When SnWO₄ (space group Pnna, orthorhombic) is calculated with HSE, the theoretical band gap Eg is 2.39 eV. Experimentally, SnWO4 (Pnna) has a band gap of 1.7 eV (α, approximate).

We ran r²SCAN+rVV10 on Mg₄Mo₂O₉ (space group C2/c, monoclinic) and found that its theoretical band gap Eg is 0.36 eV.

When Ba₄AgAuO₆ (space group Cmcm, orthorhombic) is calculated with r²SCAN (remark: without LO-TO splitting), the highest phonon wavenumber at q = 0 (without LO–TO splitting) is 584 cm⁻¹.

We ran r²SCAN on LaNi₅Ge₃ (space group Cmcm, orthorhombic) and found that its magnetic moment is 0.00 μ_B/atom.

We ran r²SCAN on Ca₂Ge₃O₈ (space group C2/m, monoclinic) and found that its bulk modulus B is 148 GPa.

When PrCu₄Ga₈ (space group I4/mmm, tetragonal) is calculated with r²SCAN (remark: 4f moments left out), the magnetic moment is 0.00 μ_B/atom.

When CsHg(NO₃)Cl₂ (space group P6₃/mmc, hexagonal) is calculated with r²SCAN+rVV10, the me* is 1.11 m₀.

We ran the study of adsorption in HSE06 (starting from r²SCAN's structures) on the (100) surface of InGa2AlO6 (space group P-1) (slab: large) and found that its OH adsorption energy (HSE06) is 2.39 eV.

When CuScS₂ (space group P3m1, trigonal) is calculated with r²SCAN+rVV10, the formation energy per atom is -1.51 eV atom⁻¹.

We ran r²SCAN on Mo3Si4 (space group I4/mmm) and found that its crystal density is 6.94 g/cc, its energy relative to competing phases is 34 meV/atom, its atomization energy per atom is 5.49 eV atom⁻¹ and its density of states at the Fermi energy is 0.24 per eV per atom.

When HgGeN2 (space group Pna21) is calculated with HSE, the magnetic moment is 0.00 μ_B/atom.

When the (130) surface of Li2BaAu3 (space group Cmcm) is calculated with r²SCAN+rVV10, the surface energy is 0.79 J/m2.

When LaBN (space group Cmcm, orthorhombic) is calculated with HSE, the theoretical band gap Eg is 0.00 eV.

We ran G₀W₀@r²SCAN on Re₃Se₄Cl (space group P1̄, triclinic) (gap: G0W0, wavelength: 589, thickness: 500) and found that its theoretical Eg (G0W0, target gap for shifting the spectrum) is 1.92 eV. In experiments on it, the optical gap is 1.48 eV (photoluminescence).

We ran HSE on LaIn17Al6O36 (space group P1) and found that its theoretical band gap Eg is 3.37 eV.

We ran HSE on Ag2HgGeTe4 (space group I-4) and found that its theoretical band gap Eg is 0.51 eV.

When interstitial S in Sc8CN3 (space group R-3m) is calculated with r²SCAN, the binding energy for single-S insertion is 4.17 eV, the relaxation volume of one S interstitial is 13.3 Å3 and the total magnetic moment of the cell with one extra S atom relative to the pristine cell is 0.00 Bohr magnetons.

We ran r²SCAN+rVV10 on BaPd2Al3 (space group P6/mmm) and found that its cell volume per atom is 19.9 Å^3/atom.

When neutral V_Cu in stannite-type CuZn₂GaS₄ is calculated with r²SCAN, the total magnetic moment difference (cell with one vacancy minus perfect cell) is 0.00 Bohr magnetons.

When Bi₂MgO₅ (space group Pbca, orthorhombic) is calculated with r²SCAN+rVV10, the formation energy per atom is -1.59 eV atom⁻¹.

We ran r²SCAN on Ba4Sn3O10 (space group Cmce) and found that its bulk modulus B is 89 GPa.

We ran HSE on AgS₂ (space group Pa3̄, cubic) and found that its theoretical band gap Eg is 0.00 eV.

When the (101̄2) surface plane of ThNi₄B (space group P6/mmm, hexagonal) (NM calculation) is calculated with r²SCAN, the E_vac − EF is 3.99 eV.

We ran r²SCAN+U+rVV10 on rutile MoO₂ (space group P4₂/mnm, tetragonal) and found that its formation energy per atom is -2.07 eV atom⁻¹. When MoO2 (P42/mnm) is measured, the formation enthalpy is -130 kcal/mol (tetragonal, TiO2 type, 298 K).